We ran r2SCAN+rVV10 on RbBrF (R-3m) and found that its volume is 31.1 Å³ per atom.
We ran r²SCAN on LiCu2Zn2Ga (P-3m1, No. 164) and found that its volume is 12.8 Å³ per atom.
When KGeSiH (P3m1, No. 156) is calculated with r²SCAN, the volume is 20.8 Å³ per atom.
We ran r2SCAN+rVV10 on CdZnTe2 (R3m, No. 160) and found that its volume is 31.3 Å³ per atom.
We ran LDA on Cs2PdSn6 (P-62m, No. 189) and found that its volume is 34.0 Å³ per atom.
When Sr2Be5P7 (P-4m2, No. 115) is calculated with r²SCAN, the volume is 17.2 Å³ per atom.
We ran r2SCAN+rVV10 on ThBiPo (P4/nmm, No. 129) and found that its volume is 32.5 Å³ per atom.
We ran r²SCAN on ZrTcSb (F-43m) and found that its volume is 21.5 Å³ per atom.
We ran optB86b-vdW on Ta2TeSe (P-6m2) and found that its volume is 19.4 Å³ per atom.
When KCuO3 (Pm-3m) is calculated with r²SCAN, the volume is 11.6 Å³ per atom.
We ran r²SCAN on NaPt (P63/mmc) and found that its volume is 16.5 Å³ per atom.
We ran r²SCAN on Ca2CdWO6 (P21/c, No. 14) and found that its volume is 12.6 Å³ per atom.
When NaAuTe (Pnma, No. 62) is calculated with r2SCAN+rVV10, the volume is 27.7 Å³ per atom. As measured, NaAuTe (P63/mmc) has a volume of 25.54 Å³/atom (diffraction).
We ran r²SCAN on HfSb2O6 (P3, No. 143) and found that its volume is 13.8 Å³ per atom.
We ran r²SCAN on Rb2KCoF6 (Fm-3m) and found that its volume is 16.3 Å³ per atom.
When Hg5SbTe4 (I-4m2) is calculated with r2SCAN+rVV10, the volume is 34.4 Å³ per atom.